Computed values

compound & symmetry & system & method & remark & result & lab value \\
\hline
GeHfSiV & Pmm2, no. 25 & - & DFT (PBE) & - & formation energy per atom -0.25 eV/atom & - \\
S₂Ti & I4̄2d, no. 122 & at 1.5 GPa & DFT (PBEsol) & - & ΔV/V_0 -7.717 % & - \\
NbSbSe₄ & - & 2D sheet, both in-plane lattice constants changed by +3% & DFT (PBE) & - & D(E) averaged from about 0.2 eV below to about 0.2 eV above E_F 0.178 states/eV per atom; elastic strain energy 14.26 meV/atom; average in-plane stress (tensile positive) 1.754 N/m & - \\
half-Heusler NiSiTi & - & - & PBE+SOC & - & bulk modulus B_0 157 GPa & - \\
S₅Se₅Sn₃W₂ & P3m1, no. 156 & - & r2SCAN+rVV10 & - & D(E) averaged from about 0.4 eV below to about 0.4 eV above E_F 0.262 states/eV per atom & - \\
BaO₆PbSn₂ & Pmm2, no. 25 & - & RPBE & doubtful & harmonic average of the effective mass of holes over crystal directions 1.278 m_0 & - \\
Al₃InMg₂O₈ & R3̄m, no. 166 & - & DFT (PBEsol) & - & a-axis lattice constant 5.813 Å; c-axis length 14.84 Å; crystallographic density D_x 4.272 g cm⁻³; average nearest-neighbor distance 1.952 Å; smallest first-neighbour distance of oxygen 1.922 Å; maximum distance from O to its first-shell neighbors 2.128 Å & - \\
As₂F₂NbSb & P6̄m2, no. 187 & - & rev-vdW-DF2 & - & theoretical E_gap 0.00 eV & - \\
Cd₂MgTe₃ & P3m1, no. 156 & [112̄0] axis strained uniaxially by -2.4% & DFT (PBEsol) & - & a-axis lattice constant 4.594 Å; c-axis length 22.51 Å; crystallographic density D_x 5.196 g cm⁻³; average nearest-neighbor distance 2.791 Å; smallest first-neighbour distance of magnesium 2.778 Å; maximum distance from Mg to its first-shell neighbors 2.788 Å & - \\
CsN₂ & I4/mmm, no. 139 & - & DFT (PBEsol) & - & volume 24.8 Å³/atom & - \\
CMoSiTa & R3m, no. 160 & - & DFT (PBE) & - & D(E) averaged from about 0.2 eV below to about 0.2 eV above E_F 0.801 states/eV per atom; average Fermi velocity 3.725 10⁵ m/s & - \\
CaCu5-type LaNi₅ & - & (0001) in-plane biaxial strain of -1% & r2SCAN meta-GGA & - & D(E) averaged from about 0.2 eV below to about 0.2 eV above E_F 0.676 states/eV per atom; degree of spin polarisation around E_F -55.86 %; largest on-site spin moment 0.420 μB & - \\
Sb2CoNiO6 & P4mm & - & HSE06 hybrid DFT & - & theoretical E_gap 0.00 eV & - \\
In₃O₆Sc & R3, no. 146 & - & PET-OMat-S (machine-learned potential) & - & volume 13.0 Å³/atom & - \\
KNaFeF4 & Amm2 & on the lattice of KNaMnF4 & HSE06 hybrid DFT & - & total magnetic moment per atom 0.00 μB/atom & - \\
AgCu₄PdSn₂ & R3m, no. 160 & - & PET-OMat-S (machine-learned potential) & - & volume 15.8 Å³/atom & - \\
C15 Ru₂Th & - & (001) in-plane biaxial strain of +2% & SCAN & - & theoretical E_gap 0.00 eV & unstrained Ru2Th (Fd-3m): band gap 0 eV (a metal, no gap) \\
AlNb₈Ni₂Si & P422, no. 89 & with the lattice vectors of Nb₈Ni₂SnSi & DFT (PBEsol) & - & average nearest-neighbor distance 2.578 Å; ⟨d_NN⟩ (Al site, 10-fold coordination) 2.703 Å & - \\
O₄TiZr & P4̄m2, no. 115 & at 4 GPa & DFT (PBEsol) & - & theoretical smallest valence-to-conduction band gap at the same k-point 2.468 eV & O4TiZr (alloy, Pbcn) at ambient pressure: band gap 3.65 eV (diffuse reflectance at room temperature) \\
AsLa & P6₃/mmc, no. 194 & starting model isostructural with NiAs & DFT (PBEsol) & doubtful & D(E) averaged from about 0.2 eV below to about 0.2 eV above E_F 0.144 states/eV per atom & - \\
Ca₂SbSn & Amm2, no. 38 & - & PET-OMAD-S (machine-learned potential) & - & bulk modulus B_0 40 GPa & - \\
In2GaP3 & Imm2 & - & DFT (PBE) & - & a-axis lattice constant 4.099 Å; b 12.31 Å; c-axis length 5.817 Å; crystallographic density D_x 4.439 g cm⁻³; average nearest-neighbor distance 2.452 Å & - \\
β′-AgZn & Pm-3m & - & r2SCAN meta-GGA & without LO-TO splitting & ω_max(Γ) 157 1/cm & - \\
AlO₄TlZn & R3m, no. 160 & - & r2SCAN meta-GGA & - & formation energy per atom -1.87 eV/atom & - \\
rock-salt LiCl & Fm-3m & +2% biaxial strain in the (111) plane & DFT-LDA & - & volume 15.7 Å³/atom & unstrained LiCl (Fm-3m): volume 17.00 Å³/atom (diffraction) \\
IrRuSi₄ & P4/mmm, no. 123 & (110) in-plane biaxial strain of +1% & DFT (PBE) & - & strain along the (110) plane normal -1.698 % & - \\
In2GaAlSbAs3 & Pmm2 & +1% uniaxial strain along [010] & PET-OMAD-S (machine-learned potential) & - & volume 26.9 Å³/atom & - \\
Al₂BInSb₄ & P3m1, no. 156 & - & PET-OMAD-S (machine-learned potential) & - & volume 27.4 Å³/atom & - \\
Cd₃O₅Si & P4/nmm, no. 129 & - & HSE06@PBE & - & theoretical E_gap 2.47 eV & - \\
B₃NP₂ & Cmc2₁, no. 36 & - & DFT (PBEsol) & - & a-axis lattice constant 8.963 Å; b 5.145 Å; c-axis length 4.911 Å; crystallographic density D_x 3.179 g cm⁻³; average nearest-neighbor distance 1.708 Å & - \\
rock-salt CNb & - & (001) in-plane biaxial strain of +2.25% & DFT (PBE) & - & crystallographic density D_x 7.487 g cm⁻³; average nearest-neighbor distance 2.222 Å; smallest first-neighbour distance of niobium 2.222 Å; maximum distance from Nb to its first-shell neighbors 2.288 Å; strain along the (001) plane normal -0.733 % & unstrained CNb (face-centred cubic, Fm-3m): density 7.82 g/cm³ \\
Fe₃NRe & Pm3̄m, no. 221 & - & MACE-MPA-0 (machine-learned potential) & - & shear modulus (VRH average) 110.8 GPa; modulus of elasticity (Hill average) 279.4 GPa; C11 352.8 GPa; C12 115.3 GPa; C44 105.8 GPa & - \\